Computed values

Within DFT-LDA, a neutral hydrogen interstitial in ZnGa2S2Se2 [Cmm2] (28-atom supercell, elemental reference states) is found to have an energy of formation of 1.4 eV. A neutral Sn vacancy in Mg2SnGeO6 [R3] (40-atom cell) was studied in DFT (PBEsol), where its calculated largest gap near EF equals 2.046 eV and its calculated HOMO-LUMO energy gap ΔEHL equals 0.000 eV. Within DFT (PBEsol), Hg2Zn3S4Se(11-20) surface [R3m] (4.0 Å thick film) is found to have a specific surface energy of 0.3 J/m². Experiment gives TiO2 (rutile, P42/mnm) an electron affinity of 3.9 eV (approximate). The (100) face of rutile (TiO2) (9.2 Å thick film) was studied in DFT (PBEsol), where its electron affinity (EA) equals 5.3 eV. Tl2BiAsCl8 [Immm] was studied in r2SCAN meta-GGA (remark: doubtful: it includes the strain energy of another functional's geometry), where its enthalpy of mixing ΔH_mix from the Cmmm end members TlBiCl4 and TlAsCl4 equals -0.236 meV/atom. A neutral F interstitial in Ga3AlP4 [P-4m2] (32-atom cell, from the pure elements) was studied in r2SCAN meta-GGA (remark: doubtful: it includes the strain energy of another functional's geometry), where its energy of formation equals -1.9 eV. Cs2TiBrICl4 [I4mm] was studied in DFT-LDA, where its V/N equals 29 Å³ per atom. Experimentally, the (110) surface of AlSb (F-43m) has an ionisation energy of 5.22 eV ((110) face). zinc blende AlSb(110) surface (10.9 Å thick film) was studied in HSE06 hybrid DFT, where its ionization energy equals 5.3 eV. B33 ZrNi(001) surface (12.2 Å thick film) was studied in DFT (PBEsol), where its electron work function equals 3.3 eV. Within HSE03, a film with its surfaces parallel to the (110) planes of CuZnO2 (t_film ≈ 8 Å, surface ∥ parent {110}_tet, Pb replacing the outermost Cu) is found to have an ionization energy of 5.6 eV. The (010) surface of TaNbP4 [Cm] (4.9 Å film) was studied in DFT (PBEsol), where its average distance from each atom to its closest neighbor equals 2.380 Å, its height difference between the highest and lowest nuclei in the film equals 3.286 Å and its minimum interatomic distance equals 2.163 Å. Within PET-OMat-S (machine-learned potential), the (100) surface of Co2NiAl [I4/mmm] (7.1 Å film) is found to have a specific surface energy of 2.3 J/m². Chromium on the iron site (next to 6 Fe and 2 Mn) in MnFe5 [P-3m1] (6.67% Cr-doped) was studied in DFT (PBEsol) (remark: doubtful), where its unit-cell parameter a equals 3.964 Å, its c-axis lattice parameter equals 4.832 Å, its mean dopant–neighbour distance over the 8 closest atoms equals 2.426 Å and its volumetric strain based on volume per atom equals 0.486 %. The neutral molybdenum vacancy in LaMo6S8 [R-3] (30-atom supercell, elemental reference states) was studied in DFT (PBE), where its energy of formation equals 2.5 eV. In3PSb2 [Pmm2] was studied in r2SCAN meta-GGA, where its calculated bandgap equals 0.0 eV. A 2D slab of WSeTe [P6_3mc] (N = 2 layers) was studied in DFT (PBE), where its calculated bandgap equals 0.8 eV. HfZr2N3 [C2/m] was studied in r2SCAN+D3(BJ)-ATM, where its density of states within about 0.4 eV of the Fermi energy equals 0.304 states/eV per atom. RuAg2(111) surface [Fm-3m] (3.6 Å thick film) was studied in DFT (PBEsol), where its electron work function equals 4.6 eV. A 2D slab of MoAsI [R3m] (1 monolayer) was studied in MACE-MPA-0 (machine-learned potential) (remark: doubtful: it includes the strain energy of another functional's geometry), where its E_form equals 0.1 eV atom⁻¹. Within DFT-LDA, a (100) film of WMoGe2Si2 (about 8 Å thick (on the ordered crystal's own axes), with V for the outermost Ge) is found to have an electron work function of 3.8 eV. Within DFT (PBE), the (11-20) surface of wurtzite AlAs [P63mc] (8.1 Å film) is found to have an average distance from each atom to its closest neighbor of 2.445 Å, a height difference between the highest and lowest nuclei in the film of 6.500 Å and a minimum interatomic distance of 2.424 Å. RbKTiCl6 [F-43m] was studied in PET-MAD-S 1.6 (machine-learned potential), where its E_form equals -2.1 eV atom⁻¹. The neutral molybdenum vacancy (next to 1 Ge and 9 Si) in Mo3GeSi5 [Fmm2] (27-atom supercell, elemental reference states) was studied in r2SCAN+SOC (remark: doubtful: it includes the strain energy of another functional's geometry), where its energy of formation equals 4.0 eV. Arsenic on the sulfur site in a sheet of Hf3Se5S (site fraction 1/4) was studied in DFT (PBEsol) (remark: doubtful), where its electron work function equals 5.8 eV.